When Al₂Ga₃As₂Sb₃ in R3m, #160 is calculated with PBE+D3, the heat of formation is -0.3 eV/atom.

When gallium vanadate (GaVO₄) in Cmmm, #65 is calculated with DFT-PBEsol, the heat of formation is -2.1 eV/atom.

We ran DFT-PBE on ordered Ga₀.₅Al₀.₅As in Ima2, #46 and found that its heat of formation is -0.4 eV/atom.

We ran PBE+D2 on VSi in Cmmm, #65 (remark: doubtful: it includes the strain energy of another functional's geometry) and found that its heat of formation is -0.3 eV/atom.

We ran DFT (LDA) on CuAlTe2 in Amm2 and found that its heat of formation is -0.1 eV/atom.

When Sr2NbRuO6 in I4/m is calculated with DFT-r2SCAN, the heat of formation is -2.7 eV/atom.

When Zn₆SeTe₅ in Cmmm, #65 is calculated with DFT-r2SCAN, the heat of formation is -0.3 eV/atom.

When VTi₃B₄ in Pm, #6 is calculated with DFT-PBE, the heat of formation is -0.8 eV/atom.

We ran PET-OMat-S+D3(BJ) (machine-learned potential) on Al2SeS in P-6m2 and found that its heat of formation is -0.8 eV/atom.

We ran WC on ordered Na₀.₅K₀.₅Cl in P4/mmm, #123 and found that its heat of formation is -2.1 eV/atom.

We ran WC on LuYTa2O8 in P2 (remark: doubtful: it includes the strain energy of another functional's geometry) and found that its heat of formation is -3.3 eV/atom.

When NbTa₂C₃ in P3̄m1, #164 is calculated with DFT-PBE, the heat of formation is -0.6 eV/atom.

We ran PET-OMat-S (machine-learned potential) on TaHfSe₂Te₂ in Cm, #8 (remark: doubtful: it includes the strain energy of another functional's geometry) and found that its heat of formation is -0.7 eV/atom.

When SrVBi2 in I4/mmm is calculated with DFT-PBE (remark: doubtful: it includes the strain energy of another functional's geometry), the heat of formation is -0.3 eV/atom.

We ran DFT (LDA) on Ta2Nb2ZrMoN6 in P-6 and found that its heat of formation is -1.7 eV/atom.

We ran DFT-PBE on Ti₂NiCoPd₂Si₂ in Pm, #6 and found that its heat of formation is -0.4 eV/atom.

When C15 V₂Zr is calculated with DFT-PBE, the heat of formation is 0.0 eV/atom.

We ran r2SCAN+rVV10 on VHfSi in F4̄3m, #216 (remark: doubtful: it includes the strain energy of another functional's geometry) and found that its heat of formation is 0.2 eV/atom.

We ran DFT (LDA) on ScAlO3 in R3c and found that its heat of formation is -3.6 eV/atom.

When Bi₄O₃Se₃ in C2, #5 is calculated with PBE+D3(BJ), the heat of formation is -0.7 eV/atom.

When Bi₈Te₉ in R3̄m, #166 is calculated with rVV10, the heat of formation is -0.2 eV/atom. In the lab, Bi8Te9 (R-3m) shows a formation enthalpy of -286.9 kJ/mol, or -0.1749 eV/atom (powder, 298 K, EMF of concentration cells).

We ran DFT (LDA) on Zr₂GeSiO₈ in I4̄, #82 and found that its heat of formation is -3.2 eV/atom.

We ran PBE+U on SrTi2Mn2O9 in Pmmn and found that its heat of formation is -2.7 eV/atom.

We ran DFT-PBEsol on Ta₅ZrHf₄Si₆ in P3, #143 and found that its heat of formation is -0.7 eV/atom.

We ran PBE+U on Pt₂GdTbSi₄ in Immm, #71 and found that its heat of formation is -1.0 eV/atom.

We ran RPBE on Ag3Cu3Al2 in Pmm2 (remark: doubtful: it includes the strain energy of another functional's geometry) and found that its heat of formation is 0.0 eV/atom.

When 4H-SiC in P63mc (started as P63mc (form 1)) is calculated with revPBE (remark: doubtful: it includes the strain energy of another functional's geometry), the heat of formation is -0.3 eV/atom. Measurements on it find a formation enthalpy of -66.6 kJ/mol (4H).

When hexagonal tungsten carbide in P6̄m2, #187 is calculated with DFT-PBE, the heat of formation is -0.2 eV/atom. Experimentally, it has a formation enthalpy of -38.09 kJ/mol (298 K).

When Mg₃P in Pm3̄m, #221 is calculated with PET-OMAD-S (machine-learned potential), the heat of formation is -0.2 eV/atom.

We ran PBE+U on VAl₂Mn₃O₈ in C2/m, #12 and found that its heat of formation is -2.6 eV/atom.

We ran DFT-PBEsol on V₂Te₃ in P3̄1c, #163 and found that its heat of formation is -0.3 eV/atom.

When zincblende aluminum nitride is calculated with MACE-MPA-0 (machine-learned potential), the heat of formation is -1.5 eV/atom. When AlN (hexagonal, P63mc) is measured, the formation enthalpy is -75.6 kcal/mol (298 K).